First-principles data

defect chalcopyrite HgGa2Se4 (I-4)
functional: HSEsol
mean atomic volume: 25.2 Å³ per atom

Ba2LaCuTiO7 (I4mm)
functional: DFT-r2SCAN
mean atomic volume: 13.7 Å³ per atom

Li4AsI (I41/amd), no spin
functional: DFT-r2SCAN
mean atomic volume: 21.4 Å³ per atom

F8MnTh (Amm2)
functional: DFT-r2SCAN
mean atomic volume: 15.6 Å³ per atom

Li4N6Si2Sr3 (C2/m)
functional: DFT-r2SCAN
mean atomic volume: 12.7 Å³ per atom

ScMnBe4 (P63mc)
functional: DFT-r2SCAN
mean atomic volume: 11.1 Å³ per atom

HfZr2 (P-62m)
functional: DFT-r2SCAN
mean atomic volume: 23.1 Å³ per atom

Mg2InTaO6 (R3)
functional: DFT-r2SCAN
mean atomic volume: 11.2 Å³ per atom

Se2Th (Pnma)
functional: r2SCAN+rVV10
mean atomic volume: 25.4 Å³ per atom
experiment: volume = 25.41 Å³/atom (diffraction)

Ba2La2Mn4O11 (Cmmm)
functional: r2SCAN+U
mean atomic volume: 12.9 Å³ per atom

IrNaO6Sb (P2/c)
functional: DFT-r2SCAN
mean atomic volume: 13.3 Å³ per atom

ZnB2S4 (I-4)
functional: r2SCANh
mean atomic volume: 15.7 Å³ per atom

BaInSn (P-6m2)
functional: DFT-r2SCAN
mean atomic volume: 35.3 Å³ per atom

CCs4N2Pt (C2/m)
functional: DFT-r2SCAN
mean atomic volume: 35.8 Å³ per atom

AgKN2O6 (R3)
functional: r2SCANh
mean atomic volume: 13.9 Å³ per atom
experiment: AgKN2O6 (P21/c): volume = 14.08 Å³/atom (diffraction)

beta-AlLi (Fd-3m)
functional: DFT-r2SCAN
mean atomic volume: 15.9 Å³ per atom

Bi2Mn3Pb (P63/mmc)
functional: DFT-r2SCAN
mean atomic volume: 23.8 Å³ per atom

P2Re2Sr (I4/mmm), NSP calculation
functional: DFT-r2SCAN
mean atomic volume: 19.1 Å³ per atom

CsVF6 (F-43m)
functional: r2SCAN+rVV10
mean atomic volume: 21.6 Å³ per atom

Br2H (C2/m)
functional: r2SCAN+rVV10
mean atomic volume: 24.8 Å³ per atom

L11 PtCu (R-3m)
functional: DFT-r2SCAN
mean atomic volume: 13.6 Å³ per atom

O3PtTl (C2/m)
functional: rev-vdW-DF2
mean atomic volume: 17.4 Å³ per atom

PdRuF7 (Cccm)
functional: r2SCAN+rVV10
mean atomic volume: 15.4 Å³ per atom

Bi5Cs7Sb6 (R-3m)
functional: r2SCAN+rVV10
mean atomic volume: 39.7 Å³ per atom

NSi3Th5 (P63/mcm)
functional: DFT-r2SCAN
mean atomic volume: 23.8 Å³ per atom

BeH6MgNa2 (P-1)
functional: DFT-r2SCAN
mean atomic volume: 11.5 Å³ per atom

RhSnTa (P-62m)
functional: r2SCAN+rVV10
mean atomic volume: 17.1 Å³ per atom

CoMnO4V (Cm)
functional: r2SCAN+U
mean atomic volume: 10.8 Å³ per atom

Cr3FeHf2 (R-3m), NSP calculation
functional: DFT-PBE
mean atomic volume: 14.5 Å³ per atom

Ti6Pt2B (P-62m)
functional: DFT-PBE
mean atomic volume: 15.5 Å³ per atom

CaMn3O6 (R-3)
functional: DFT-r2SCAN
mean atomic volume: 10.7 Å³ per atom
experiment: CaMn3O6 (P21/c): volume = 10.85 Å³/atom (diffraction)

FeSnTe2 (P-1)
functional: DFT-PBE
mean atomic volume: 31.8 Å³ per atom